Computed values

Within WC, YLuScAlO6 (space group R3, No. 146) is found to have a calculated band gap of 4.30 eV.
Within HSE06+D3(BJ), TaTiN2 (space group Cm, No. 8) (ordered Imm2 structure with 62% unlike-atom pairs) is found to have a calculated band gap of 0.00 eV.
Within DFT-PBEsol, SnSi3O8 (space group C2, No. 5) (fixed GeSi3O8 cell) is found to have a calculated band gap of 3.51 eV.
ZrTaSi2 (space group P21/m) (-2.4% uniaxial strain along [001], other dimensions held) was studied in DFT-PBEsol, where its calculated band gap equals 0.00 eV.
Within DFT (r2SCAN), ZrMoN2 (space group R-3m, No. 166) (at 5 GPa) is found to have a calculated band gap of 0.00 eV.
Within HSE06@PBE, KBMo2O8 (space group P-3m1, No. 164) (at 1.5 GPa) is found to have a calculated band gap of 5.14 eV.
In the lab, ScPO4 (I41/amd) shows an optical gap of 7.0 eV (single crystal, excitonic). Within HSEsol, ScPO4 (space group I-4) is found to have a calculated band gap of 6.80 eV.
HfTaNi6 (space group P-6m2, No. 187) was studied in PW91, where its calculated band gap equals 0.00 eV.